Simulation summary

formula, space group, system, functional, result, experimental value
LiZnN, F-43m, -, DFT (PBEsol), lattice constant a 4.847 Å; density 5.036 g/cm³; mean distance to the nearest neighbour 2.099 Å; shortest distance from Li to its first shell of neighbours 2.099 Å; longest distance from Li to its first shell of neighbours 2.099 Å, "a = 4.877 Å (C1_b, ordered), density 4.61 g/cm³ (antifluorite type)"
CNNaO, R3m, external pressure of 7.5 GPa, r2SCAN meta-GGA, lattice constant a 3.274 Å; lattice constant c 15.01 Å; density 2.324 g/cm³; mean distance to the nearest neighbour 1.466 Å; shortest distance from C to its first shell of neighbours 1.178 Å; longest distance from C to its first shell of neighbours 1.221 Å, "CNNaO (F5_1 type, R3m) at ambient pressure: density 1.937 g/cm³; CNNaO (R3m) at ambient pressure: a = 3.576, c = 15.1 Å"
AlB2-type hafnium diboride, -, external pressure of 5 GPa, DFT (PBEsol), lattice constant a 3.110 Å; lattice constant c 3.431 Å; density 11.56 g/cm³; mean distance to the nearest neighbour 2.025 Å; shortest distance from B to its first shell of neighbours 1.796 Å; longest distance from B to its first shell of neighbours 1.796 Å, "HfB2 (AlB2 type, P6/mmm) at ambient pressure: density 11.2 g/cm³ (X-ray density); HfB2 (P6/mmm) at ambient pressure: a = 3.14, c = 3.48 Å (powder)"
AlGaN2, P4/mmm, -1.5% uniaxial strain parallel to [110], DFT (PBEsol), lattice constant a 2.913 Å; lattice constant c 4.164 Å; density 5.861 g/cm³; mean distance to the nearest neighbour 2.040 Å; shortest distance from Ga to its first shell of neighbours 2.040 Å; longest distance from Ga to its first shell of neighbours 2.082 Å, -
GeC (germanium carbide), R-3m, +1.2% uniaxial strain parallel to [0001], DFT (PBEsol), lattice constant a 3.217 Å; lattice constant c 16.56 Å; density 5.682 g/cm³; mean distance to the nearest neighbour 1.782 Å; shortest distance from Ge to its first shell of neighbours 1.997 Å; longest distance from Ge to its first shell of neighbours 1.997 Å, -
hcp metallic silver, P6_3/mmc, +1% equibiaxial strain in (0001), DFT (PBEsol), lattice constant a 2.900 Å; lattice constant c 4.643 Å; density 10.59 g/cm³; mean distance to the nearest neighbour 2.862 Å; shortest distance from Ag to its first shell of neighbours 2.862 Å; longest distance from Ag to its first shell of neighbours 2.900 Å, "unstrained Ag (P63/mmc): a = 2.93, c = 4.79 Å (diffraction); unstrained Ag (cubic, Fm-3m): density 10.49 g/cm³"
stishovite (SiO2), P42/mnm, +1% uniaxial strain along [110], DFT (PBEsol), lattice constant a 4.219 Å; lattice constant c 2.672 Å; density 4.195 g/cm³; mean distance to the nearest neighbour 1.765 Å; shortest distance from Si to its first shell of neighbours 1.762 Å; longest distance from Si to its first shell of neighbours 1.838 Å, "unstrained SiO2 (stishovite, P42/mnm): a = 4.18, c = 2.66 Å (298 K), density 4.28 g/cm³ (ambient conditions)"
HfCu2In, Fm-3m, -, DFT (PBEsol), lattice constant a 6.311 Å; density 11.11 g/cm³; mean distance to the nearest neighbour 2.733 Å, "a = 6.351 Å (single crystal, single-crystal X-ray diffraction)"
α-aluminum trihydride, -, external pressure of 10 GPa, DFT (PBEsol), lattice constant a 4.052 Å; lattice constant c 11.35 Å; density 1.853 g/cm³; mean distance to the nearest neighbour 1.689 Å; shortest distance from H to its first shell of neighbours 1.689 Å; longest distance from H to its first shell of neighbours 1.689 Å, "AlH3 (R-3c) at ambient pressure: density 1.48 g/cm³; AlH3 (α, R-3c) at ambient pressure: a = 4.449, c = 11.804 Å"
rock-salt LiCl, Fm-3m, at 2.5 GPa, DFT (PBEsol), lattice constant a 4.957 Å; density 2.311 g/cm³; mean distance to the nearest neighbour 2.479 Å; shortest distance from Cl to its first shell of neighbours 2.479 Å; longest distance from Cl to its first shell of neighbours 2.479 Å; change in volume -6.011 %, "LiCl (rock-salt (B1), Fm-3m) at ambient pressure: a = 5.13 Å (298 K); LiCl (rock-salt, Fm-3m) at ambient pressure: density 2.068 g/cm³ (298 K)"
InN2Sc, P4/mmm, -, DFT (PBEsol), lattice constant a 3.220 Å; lattice constant c 4.607 Å; density 6.529 g/cm³; mean distance to the nearest neighbour 2.277 Å; shortest distance from N to its first shell of neighbours 2.277 Å; longest distance from N to its first shell of neighbours 2.303 Å, -
B2 AgSc, -, external pressure of 10 GPa, DFT (PBEsol), lattice constant a 3.284 Å; density 7.168 g/cm³; mean distance to the nearest neighbour 2.844 Å; shortest distance from Ag to its first shell of neighbours 2.844 Å; longest distance from Ag to its first shell of neighbours 2.844 Å; change in volume -8.479 %, AgSc (Pm-3m) at ambient pressure: a = 3.412 Å (experimental lattice constant quoted from earlier work)
rock-salt ZrC, Fm-3m, -, DFT (PBEsol), lattice constant a 4.669 Å; density 6.737 g/cm³; mean distance to the nearest neighbour 2.334 Å; mean distance from Zr to its 6 nearest neighbours 2.334 Å, "a = 4.7 Å, density 6.56 g/cm³ (fcc)"
NiAs-type zirconium monotelluride, -, -, DFT (PBEsol), lattice constant a 3.689 Å; lattice constant c 7.859 Å; density 7.847 g/cm³; mean distance to the nearest neighbour 2.898 Å, "a = 3.953, c = 6.647 Å (diffraction)"
C15 NaPt2, Fd-3m, -, DFT (PBEsol), lattice constant a 7.476 Å; density 13.14 g/cm³; mean distance to the nearest neighbour 2.795 Å, a = 7.48 Å (C15 Cu2Mg type)
B2 CuPd, Pm-3m, external pressure of 10 GPa, DFT (PBEsol), lattice constant a 2.915 Å; density 11.40 g/cm³; mean distance to the nearest neighbour 2.524 Å; shortest distance from Cu to its first shell of neighbours 2.524 Å; longest distance from Cu to its first shell of neighbours 2.524 Å; change in volume -4.654 %, "CuPd (CsCl type, Pm-3m) at ambient pressure: a = 2.99 Å"